Calculated properties

With SG4, we obtain for trigonal ordered GaP0.5As0.25Sb0.25 (P3m1, trigonal) (uniaxial strain ∥ [1-100]: -2%) a volume per atom of 22.3 Å³ per atom. With HSE06, we obtain for CdI2-type HfSe2 (+3.6% shear, axes [1-100] and [11-20]) a calculated band gap of 0.98 eV. As measured, unstrained HfSe2 (P-3m1) has a band gap of 1.1 eV. Calculations on trigonal Be3Zn3S4Te2 (P3m1, trigonal) with r²SCANh yield a calculated band gap of 2.44 eV. With WC, we obtain for zincblende GaN a volume per atom of 11.4 Å³ per atom. Measurements on GaN (P63mc) find a volume of 11.52 Å³/atom (diffraction). Calculations on beta-V2O5 (uniaxial strain ∥ [100]: +1.2%) with rVV10 (remark: without LO-TO splitting) yield a highest-frequency Γ mode without LO–TO splitting of 1044 1/cm. Measurements on unstrained V2O5 (P21/m) find a highest zone-centre phonon of 1017 cm⁻¹ (powder, Raman spectroscopy). With PET-OMat-S+D3(BJ) (machine-learned potential), we obtain for trigonal B3PSb2 (P3m1, trigonal) a lowest ω_opt(Γ) (< 0 if imaginary) of 60.11 1/cm. Calculations on cubic Nb3Te (Pm-3n, cubic) with PBEsol yield an electron-phonon coupling strength λ of 0.589 and an electronic mean free path ℓ at room temperature of 4.211 nm. With HSE06, we obtain for monoclinic MgLaSc2Pt2 (C2/m, monoclinic) a density of states N(E) averaged over approximately E_F ± 0.4 eV of 0.641 states/eV per atom. With LDA, we obtain for tetragonal Y3PdAg2 (P4/mmm, tetragonal) a density of states N(E) averaged over approximately E_F ± 0.2 eV of 0.726 states/eV per atom. Calculations on orthorhombic GaO (Immm, orthorhombic) (under biaxial strain of +1.5% in the (001) plane) with PET-OMat-S (machine-learned potential) yield a strain energy of 4.306 meV per atom and a mean in-plane stress σ_∥ (positive = tensile) of 3.189 GPa. Calculations on orthorhombic Mn2FeNi (Pmm2, orthorhombic) with MACE-MPA-0 (machine-learned potential) yield a volume per atom of 10.9 Å³ per atom. With r²SCAN+D3(BJ), we obtain for monoclinic Sb2S3 (P21/c, monoclinic) (under biaxial strain of -1.6% in the (010) plane) a strain energy of 2.967 meV per atom and a mean in-plane stress σ_∥ (positive = tensile) of -1.165 GPa. Calculations on monoclinic MoGeSi (C2/c, monoclinic) with PBEsol yield a bulk modulus K of 194 GPa. Calculations on Pd3Hg (I4/mmm) with PBEsol (remark: without LO-TO splitting) yield a highest-frequency Γ mode without LO–TO splitting of 198 1/cm. Calculations on orthorhombic Ga2BN2P (Imm2, orthorhombic) (under uniaxial strain of +2% in the [001] direction, other dimensions fixed) with HSE06 yield a calculated band gap of 2.10 eV. Calculations on monoclinic Au3Co2NiO6 (C2/m, monoclinic) with LDA (remark: not the ground state; doubtful: it includes the strain energy of another functional's geometry) yield a formation enthalpy of -0.96 eV per atom. Calculations on tetragonal Ni5SiAs (P4/mmm, tetragonal) (uniaxial strain ∥ [001]: +1%) with HSE06 yield a density of states N(E) averaged over approximately E_F ± 0.2 eV of 0.373 states/eV per atom, a strain energy of 0.396 meV per atom and an applied uniaxial stress (σ > 0 for tension) of 1.202 GPa. With HSE06, we obtain for IrNiCuAl (F-43m) a calculated band gap of 0.00 eV. Calculations on tetragonal Ta2Si (I4/mcm, tetragonal) (under biaxial strain of -1.2% in the (110) plane) with HSE06 yield a volume per atom of 15.8 Å³ per atom. With CHGNet 0.3.0+D3(BJ) (machine-learned potential), we obtain for orthorhombic ordered Cd0.4Zn0.6S0.4Se0.6 (Imm2, orthorhombic) (under biaxial strain of +1.5% in the (001) plane) a strain energy of 1.311 meV per atom and a mean in-plane stress σ_∥ (positive = tensile) of 0.568 GPa. Calculations on tetragonal Cs5AgCl4 (I4/mmm, tetragonal) (uniaxial strain ∥ [001]: -1.6%) with HSE06 yield an average Poisson strain of 0.229 %. Calculations on cubic Ag3VTe4 (P-43m, cubic) (+2% biaxial strain in (110), no Poisson relaxation) with HSE06 yield an average nearest-neighbor distance of 2.643 Å, a minimum distance from Ag to its nearest neighbors of 2.764 Å and a distance from Ag to its farthest first-shell neighbor of 2.775 Å. With PBEsol, we obtain for tetragonal La6MnZnN2 (I4/mmm, tetragonal) (under biaxial strain of +1.2% in the (110) plane) a unit-cell parameter a of 5.360 Å, a lattice constant c of 16.36 Å, a ρ of 6.936 g/cm³, an average nearest-neighbor distance of 2.601 Å, a minimum distance from Zn to its nearest neighbors of 3.178 Å and a distance from Zn to its farthest first-shell neighbor of 3.178 Å. With HSE06+D3(BJ), we obtain for monoclinic ordered Hf0.25Ti0.75S0.75Se1.25 (Pm, monoclinic) (remark: doubtful) a calculated direct gap E_g,dir of 0.300 eV.